[DFT (PBEsol)] Ba3CdF8 (Pm), +1.2% uniaxial strain along [100]: calculated electronic band gap = 4.7 eV
[GFN1-xTB (tight binding)] Nb2Se3S, sheet: calculated electronic band gap = 0.0 eV
[DFT (PBEsol)] Nb2AsP (Cm), -4.5% uniaxial strain along [100]: calculated electronic band gap = 0.0 eV
[HSE06@PBE] Al2PAs (P3m1): calculated electronic band gap = 2.0 eV
[HSEsol] VReTe4 (P-6m2), at 0.5 GPa: calculated electronic band gap = 0.0 eV
[HSE06@PBE] K3Au3Sb2 (R-3m), +0.75% uniaxial strain along [0001]: calculated electronic band gap = 1.6 eV
[DFT (PBE)] tetragonal CsPb2Cl5 (I4/mcm), at 2 GPa: calculated electronic band gap = 3.7 eV [experiment: CsPb2Cl5 (I4/mcm) at ambient pressure: optical gap 4.46 eV (powder, diffuse reflectance onset)]
[HSE03] Sn3SSe5, sheet, +2% biaxial strain in its plane: calculated electronic band gap = 1.4 eV
[HSE06@PBE] Ge3Si3N8 (P-6), -1% uniaxial strain along [0001]: calculated electronic band gap = 4.8 eV
[HSE06 hybrid DFT] InAlPAs (Pmm2): calculated electronic band gap = 1.6 eV
[HSE06@PBE] K2Ag2SeTe (P4mm), +1.6% uniaxial strain along [001]: calculated electronic band gap = 1.4 eV
[DFT (PBE)] Ni3Sn (Pmmn): calculated electronic band gap = 0.0 eV [experiment: Ni3Sn (P63/mmc): band gap 0 eV (metallic, no gap)]